* GaBNP (P3m1), -3% isotropic strain within the (0001) plane: PBE effective mass of electrons 0.24 m_0
* CuCl (F$\bar{4}$3m), lattice fixed to that of CuBr: PBEsol (remark: doubtful: the gap is so narrow that the bands may be inverted) effective mass of electrons 0.17 m_0; vs observed: unstrained CuCl (F-43m): electron mass = 0.5 m_e (quoted handbook value)
* PbBrCl (P4/nmm): PBE effective mass of electrons 0.49 m_0
* YGaN$_{2}$ (P3m1), -3% isotropic strain within the (0001) plane: PBEsol effective mass of electrons 0.17 m_0
* GaAl$_{2}$N$_{3}$ (I4/mmm), uniaxial strain ε = +1% along [100]: PBEsol effective mass of electrons 0.45 m_0
* ZnSiN2 (R3m), +1.5% biaxial strain in the (0001) plane, other dimensions held: PBE+D3(BJ) effective mass of electrons 0.20 m_0
* Li$_{2}$ZrN$_{2}$ (P$\bar{3}$m1), +0.8% isotropic strain within the (0001) plane: PBE effective mass of electrons 0.77 m_0
* w-BN, applied [11$\bar{2}$0]–[0001] shear of +1.5%: non-SCC DFTB (tight binding) effective mass of electrons 0.71 m_0